First-principles data

formula	space group	system	observed	method	remark	calculated VBM–CBM gap [eV]
beta-CdAg2I4	I-42m	+2.4% biaxial strain in the (100) plane	-	HISS	-	3.34
HfIr	Pmma	-	-	DFT-r2SCAN	-	0.00
α-GeSe	Pnma	-1.5% biaxial strain in the (001) plane	unstrained GeSe (Pnma): band gap 1.0 eV (single crystal, optical absorption)	r²SCAN+rVV10	-	0.99
rhombohedral InSc2O	R-3m	-	-	DFT (LDA)	-	0.00
hexagonal V3Mg2O8	P6_3mc	on the lattice of Mg2Mo3O8	-	DFT-HSE06	doubtful: the cells may differ in a second way, such as a distortion that only some of them made, so their differences needn't come from the stated change	2.40
tetragonal Li2K2SeTe	P4mm	-	-	DFT-r2SCAN	-	3.00
orthorhombic Ag4HfY	Cmmm	-	-	DFT-HSE06	-	0.00
monoclinic Ag4ScY	C2/m	+1.5% biaxial strain in the (010) plane, other dimensions held	-	DFT (LDA)	-	0.00